crystal  space group  case  functional  remark  result  experimental value
H2 adsorbed on Ru(0001) with an O precoverage of 11.8 nm⁻²  -  in-plane cell area 1.02 nm²  r2SCAN+rVV10//rev-vdW-DF2  a rough estimate, and no saddle  energy to press the molecule through the layer, relative to the gas 0.14 eV  -
a-HfO2 (6.7 OH/nm²)  -  reaction C6H15OSi* + H* → C6H16OSi at a full inhibitor layer of butyl(dimethylamino)dimethylsilane (bound by SiMe2(nBu)(NMe2) + H* → SiC6H15* + C2H7N; 2.5 per nm²), A = 1.19 nm² per cell  transition-state theory on ωB97M-V//r2SCAN+rVV10  r2SCAN+rVV10 missed its lab check on layers' densities and losses; one patch of a glass that a learned potential made; other bonds change too  Arrhenius activation energy of desorption of the gaseous product (250 °C) 1.51 eV; log10 of the rate constant of desorption of the gaseous product in s⁻¹ (250 °C) 5.7  -
HCO* → CO* + H* step on the Al-terminated γ-TiAl(110) slab  -  -  optB88-vdW//rev-vdW-DF2  not checked against measurements  reaction energy (each species adsorbed separately) -0.10 eV  -
O vacancy with 2 La in place of 2 Hf beside it near the interface of monoclinic HfO2(001) on amorphous SiO2  -  m-HfO2 side of interface 1, defect-interface separation 0.7 Å  HISS  one site in one model; a hybrid's energy for a metal is a doubtful reference; not checked against measurements  passivation reaction energy (negative if exothermic) exchanging atoms with double hcp La and hcp Hf (Fermi level at mid-gap of monoclinic HfO2) 0.30 eV  -
clean Si(001)-2×1, strained by +3.0% in its plane  -  reaction Sb (adatom) + Si (top layer) → Sb (top layer) + Si (adatom) (incorporation of an adatom), in-plane supercell area of 2.51 nm²  HSE06-D3(BJ)//r2SCAN+rVV10  not checked against measurements; a bare dimer is flat rather than buckled in some state; on this stretched face a flat dimer may be lower  incorporation energy (negative if favourable) -0.25 eV  -
reaction 4 RuAl(s) + RuH2(PF3)4(g) → 4 AlF3(s) + Ru2P(s) + 3 RuP(s) + H2(g)  -  -  RPBE//rev-vdW-DF2  this method missed its lab check, putting depositions too far uphill  electronic reaction energy -14.56 eV; reaction free energy with each gas at 1 bar (200 °C) -13.59 eV; reaction free energy with each gas at 1 bar (300 °C) -13.39 eV; reaction free energy with each gas at 1 bar (400 °C) -13.18 eV  -
gas-phase ion-pair formation e⁻ + HfF4(py) → HfF4⁻ + pyridine⁺ + e⁻  -  py: pyridine  B2GP-PLYP-D3(BJ)//ωB97X-D3(BJ)  not checked against measurements  thermochemical threshold energy at 0 K 9.93 eV  -
the gas-phase ion-pair formation e⁻ + RhCl(NH2) → RhCl⁺ + NH2⁻ + e⁻  -  -  r2SCAN-D4//ωB97X-D3(BJ)  not checked against measurements; a ground state's spin is unsure  thermochemical threshold energy at 0 K 10.84 eV  -
α-cristobalite SiO2(101) with 4.9 single silanols per nm²  -  reaction O-Hf(NEtMe)3* + H2O2 → O-Hf(NEtMe)2(OOH)* + HNEtMe (co-reactant's ligand exchange; following O-H* + Hf(NEtMe)4 → O-Hf(NEtMe)3* + HNEtMe; the grafted Hf is bonded to one O and one OH of the surface), 1.63 nm² cell  RPBE//r2SCAN+rVV10  r2SCAN+rVV10 missed its lab check on barriers; a barrierless path may exist  activation barrier (from the adsorbed state) 0.35 eV; transition-state energy (relative to the separated reactants) 0.02 eV; reverse barrier (from the adsorbed products) 0.64 eV; overall barrier (largest rise from any state to a later one, desorption included) 0.35 eV  -
B2* → 2 B* on Al/Co-terminated CoAl(110)  -  -  r2SCAN+rVV10//rev-vdW-DF2  not checked against measurements; the surface itself rearranges; the slab's lower magnetic state isn't used  reaction energy (each species adsorbed separately) -1.19 eV  -
slab model of the orthorhombic Pca21 Hf0.5Zr0.5O2 (101) surface (free-standing, 8 cation layers)  -  polar axis c, Hf and Zr in alternate planes, at -3% biaxial strain, with 1 × (OH⁻ added on the positive face and H⁺ added on the negative face) per 35 Å² cell  one-shot HSE06 on r2SCAN+rVV10 orbitals and geometries  not checked against measurements; sensitive to the arrangement of H; the k-mesh can miss a band edge  ionisation energy (polarization's positive face) 6.93 eV; ionisation energy (polarization's negative face) 6.93 eV; electron affinity (polarization's positive face) 1.58 eV; electron affinity (polarization's negative face) 1.58 eV; theoretical band gap (counting any surface states) 5.35 eV  -
cubic RuAl  Pm-3m  Al substituting for Ru at the (112) antiphase boundary, R = 1/2[11-1], after in-plane sliding away from the ideal structure  DFT-r2SCAN  -  Bader charge of Al (on the site nearest the fault plane) 1.66 e; distance from Al to its nearest atom (on the site nearest the fault plane) 2.529 Å; Bader charge of Al (far from the fault) 0.73 e; distance from Al to its nearest atom (far from the fault) 2.697 Å; relaxation volume (far from the fault) 3.0 Å³  -
amorphous InZnO_x (In/Zn = 1/1)  -  H atom (of a hydroxyl; nearest O at 1.022 and 1.48 Å; its O has Zn at 2.14 Å (which has 4 O), In at 2.19 Å (5 O), In at 2.23 Å (6 O)) at interstitial H (charge -1; as a hydroxyl; nearest metals Zn at 2.5 Å, In at 2.6 Å, In at 2.7 Å, Zn at 2.8 Å and In at 2.8 Å)  DFT-r2SCAN  such values missed their lab check, which had only other elements; a learned potential made the glass; it may ionize in a larger cell; metals trap two of the electrons, and in HSE06 such forms are almost never as stable as charge +1; includes a lasting rearrangement of the glass  quadrupole coupling C_Q of ²H 0.141 MHz; field-gradient asymmetry η 0.03  -
an adlayer of chd on Ir(111)  -  1.61 nm² cell, chd: 1,3-cyclohexadiene  RPBE//rev-vdW-DF2  not checked against measurements  mean adsorption energy per adsorbate (negative if bound) (0.6 per nm²) -0.86 eV; mean adsorption energy per adsorbate (negative if bound) (1.2 per nm²) -0.77 eV; mean adsorption energy per adsorbate (negative if bound) (1.9 per nm²) -0.67 eV; mean adsorption energy per adsorbate (negative if bound) (2.5 per nm²) -0.55 eV  -
(Ga, F) co-substituted perovskite CaTiO3 (1 Ga on Ti sites and 1 F on O sites per 8 formula units)  -  most stable configuration found, fully relaxed, P1 symmetry, pseudocubic a ≤ b ≤ c  DFT (LDA)  not checked against measurements; functionals disagree on how polar it is; the cell is polar, so this may be a frozen ferroelectric's response; includes local shifts around the defects  ionic polarization from formal charges 3.0 μC/cm²  -
hexagonal ScRh6P4  P-6  r2SCAN-relaxed structure  LAK + Boltzmann transport with a constant mean free path  not checked against measurements  transverse orbital magnetoresistance Δρ/ρ (averaged over three axes, with field times mean free path at 100 T nm) 1.2 %; transverse orbital magnetoresistance Δρ/ρ (averaged over three axes, with field times mean free path at 1000 T nm) 34 %; longitudinal orbital magnetoresistance Δρ/ρ (averaged over three axes, with field times mean free path at 100 T nm) 0.55 %; longitudinal orbital magnetoresistance Δρ/ρ (averaged over three axes, with field times mean free path at 1000 T nm) 14 %  -
a-InGaZnO (In:Ga:Zn = 2:3:1)  -  In atom (bonded to 5 O; to 6 O without the defect; 2.67 Å from the defect) at an O vacancy (charge +2; the missing O was bonded to 1 In, 2 Ga and 1 Zn; nearest metals Ga at 1.9 Å, Ga at 2.2 Å, Zn at 2.3 Å, In at 2.7 Å and Ga at 3.0 Å)  LAK on r2SCAN geometries  such values missed their lab check, which had only other elements; a learned potential made the glass  quadrupole coupling C_Q of ¹¹⁵In -140 MHz  -
amorphous In-Ga-Zn oxide (In:Ga:Zn = 1:4:1)  -  O atom (neighbours Ga at 1.86 Å (which has 4 O), Ga at 1.88 Å (3 O), Zn at 2.12 Å (4 O), Ga at 2.19 Å (5 O); 3.27 Å from the defect) at an O vacancy (charge +1; the missing O was bonded to 1 In and 3 Ga; nearest metals Ga at 1.8 Å, Ga at 2.1 Å, Ga at 2.5 Å, In at 2.5 Å and Ga at 3.2 Å)  HSE06 on r2SCAN geometries  a learned potential made the glass; this form is never the stable one in HSE06  net s spin on the atom (in its PAW sphere) 0.004 electrons; net p spin on the atom (in its PAW sphere) 0.041 electrons  -
one Au atom on free-standing 1H-MoS2 single layer with one column of S (upper and lower) substituted by O  -  adatom at its adsorption site, supercell with 81 sheet atoms  r2SCAN+rVV10  -  highest filled level relative to the vacuum (on the atom's side) -5.32 eV; lowest empty level relative to the vacuum (on the atom's side) -4.73 eV  -
the reactant complex of the gas-phase ligand exchange WCl5 + SiH(CH3)3 → WHCl4 + SiCl(CH3)3  -  doublet  PW6B95-D3(BJ)//ωB97X-D3(BJ)  not checked against measurements; strong spin-orbit coupling is left out  enthalpy at 298 K relative to the separated reactants -48.0 kJ/mol  -
Ru(EtCp)2 adsorbed on bare Ta(110)  -  adsorbed without dissociation, 0.81/nm²  r2SCAN+rVV10  this method missed its lab check; partly dissociated, with a bond stretched by over 18%; at best metastable, as a reacted form is lower in r2SCAN+rVV10  adsorption energy (negative if bound) -3.39 eV  -
Li + Pb system (two neutral atoms in free space)  -  lowest electronic state found, relative to the separated-atom limit  scalar-relativistic CCSD(T)  not checked against measurements; lacks spin-orbit coupling, which matters here  interaction energy (2.2 Å apart) -0.974 eV  -
surface reaction Rh(CH2CHCH2)(CO)2(ads) + H(ads) → Rh(CO)2(ads) + CH3CHCH2(ads) on the Si-terminated (011) surface of MnP-type RhSi (lattice parameters b < a < c)  -  -  optB88-vdW//rev-vdW-DF2  this method puts whole depositions too far uphill  reaction energy (each species adsorbed separately) -0.56 eV  -
GaN  P63mc  Zn on Ga's site at the prismatic stacking fault on (11-20), with a shift of 1/2[1-101], charge -1  DFT-r2SCAN  not checked against measurements  segregation energy (on the site nearest the fault plane, negative if bound) -0.142 eV  -
the reaction Ta(NH3)F* → TaF* + NH3* on N-terminated ε-TaN(10-11)  -  -  rev-vdW-DF2  this method missed its lab check; the barrier may be too low, as DFT didn't follow the whole path; the saddle is mainly another motion than the bond's breaking  activation barrier from the adsorbed reactant 0.31 eV  -
3C-SiC  -  Pt_Si, q = +2, no scattering by free electrons or holes  r2SCAN + T-matrix and Boltzmann transport  this method missed its lab check on dopants that give free carriers; the defect's scattering is probably a little low  lattice thermal conductivity at 300 K (1e17 defects/cm³) 500 W/(m K); lattice thermal conductivity at 300 K (1e18 defects/cm³) 472 W/(m K); lattice thermal conductivity at 300 K (1e19 defects/cm³) 370 W/(m K); lattice thermal conductivity at 300 K (1e20 defects/cm³) 169 W/(m K)  -
Sc(Me-amd)Cp2 adsorbed on Al/Sc-terminated Al3Sc(111)  -  Me-amd: N,N'-dimethylacetamidinate  rev-vdW-DF2  -  shortest bond from adsorbate C to surface Sc 2.54 Å; longest Sc-N bond length within the adsorbate 2.16 Å; longest C-N bond length within the adsorbate 1.45 Å; longest Sc-C bond length within the adsorbate 2.59 Å; longest C-C bond length within the adsorbate 1.50 Å  -
gas-phase reaction IrF5 + NH3 → IrF4(NH2) + HF  -  -  CCSD(T)//PBE0-D3(BJ)  not checked against measurements; a ground state's spin is unsure  reaction enthalpy at 298 K -158.1 kJ/mol  -
Si(100)-(2×1) with the dangling bond of each dimer atom saturated by H  -  band of the bend of SiH bonded to three Si (2 modes per cell) at the reacting site before the step Si-H* + HfCl4 → Si-Cl* + HfHCl3, in-plane cell area of 1.2 nm²  rev-vdW-DF2  not checked against measurements  infrared intensity (per cell, field normal to the surface) 0.2 km/mol  -
trigonal Nb2N  P-31m  -  PBEsol on rescaled r2SCAN geometries  -  formation energy -1.08 eV/atom  formation enthalpy -255.6 kJ/mol (298.15 K, combustion bomb calorimetry)
intermediate of the Si(OH)2F-OSi(OH)3 + HCl reaction (SiO2 cluster model, Si–O cleavage, in water)  -  3 further explicit waters, etchant at 1 mol/L, its parts already together, associative path; at this point: adduct  ωB97M-V/SMD//B3LYP-D4  -  Si-O Wiberg bond order (bond to the leaving group) 0.42; intrinsic atomic orbital charge on the central Si 1.82 e; intrinsic atomic orbital charge on the leaving O -0.87 e; Si-Cl Wiberg bond order (new bond) 0.61  -
anatase cell of 16 TiO2 units in which magnesium replaces 1 of the titanium atoms and 1 oxygen atom is missing  -  lowest-energy config. found, stress = 0, SG Pm, ideal anatase axes a ≤ b  r2SCAN+rVV10  not checked against measurements; includes local shifts around the defects  mean polar displacement of Ti along a 0.000 Å; mean polar displacement of Ti along b 0.001 Å; mean polar displacement of Ti along c 0.002 Å  -